stannite Cu2ZnGeSe4 in I-42m, -1.2% uniaxial strain along [100] by DFT-r2SCAN → lattice parameter c 11.24 Å, density 5.557 g/cc, mean nearest-neighbour distance 2.403 Å, minimum first-shell coordination distance d<sub>min</sub> of Se 2.390 Å, maximum first-shell Se–neighbour separation r<sub>max</sub> 2.473 Å, mean transverse normal strain 0.450 % [observed: unstrained Cu2ZnGeSe4 (stannite, I-42m): density = 5.52 g/cm³ (X-ray); unstrained Cu2ZnGeSe4 (I-42m): a = 5.61, c = 11.046 Å (diffraction)]